At the PBEsol0 level, BaCdO2 (space group P3_121) shows a V/N of 19 A^3/atom. Measurements on BaCdO2 (Pnma) find a volume of 16.86 Å³/atom (diffraction).
At the GLLB-SC level, SSeSi (space group Ima2) (external pressure of 2 GPa) shows a calculated minimum direct band gap of 4.146 eV.
At the PBEsol+DMFT level, Mn2Ga2S5 (space group P-3m1) (remark: not the ground state) shows a largest long-lived d-shell local moment in the paramagnetic state of 4.758 Bohr magnetons and a maximum instantaneous local moment of a d shell of 4.784 Bohr magnetons.
At the DFT-LDA level, Mg5ZnS2Te4 (space group P3m1) (remark: doubtful: it includes the strain energy of another functional's geometry) shows a formation enthalpy of -0.9 eV per atom.
According to BEEF-vdW, Li2AgCl3 (space group Immm) (remark: doubtful: the result may have an error that comes from the set-up or the analysis; without LO-TO splitting) has a top zone-centre optical mode of 416 cm^-1.
At the BLYP level, YNi2Ga (space group R-3m) shows a formation enthalpy of -0.6 eV per atom.
According to GGA-PBEsol, AuCoSn (space group I4/mmm) has a V/N of 17 A^3/atom.
At the r²SCAN level, BiF4Fr2H2K (space group I4/mmm) shows a formation enthalpy of -1.9 eV per atom.
At the PET-OMat-S (machine-learned potential) level, Cu4Ni2PtRh (space group Fmm2) shows a B_0 of 176 GPa.
According to r2SCAN+rVV10, As6GeSn5 (space group Cm) (remark: doubtful: it includes the strain energy of another functional's geometry) has a ΔH_mix relative to GeAs (C2/m) and SnAs (C2/m) of 8.036 meV/atom.
According to HSE, InIr2Y2 (space group Immm) (+3% (100) biaxial strain, out-of-plane dimension fixed) has a lowest Γ-point phonon frequency excluding acoustic modes (imaginary reported as negative) of 69.69 cm^-1.
According to GGA-PBEsol, N4Sc4Zr (space group I4/m) (remark: without LO-TO splitting) has a top zone-centre optical mode of 545 cm^-1.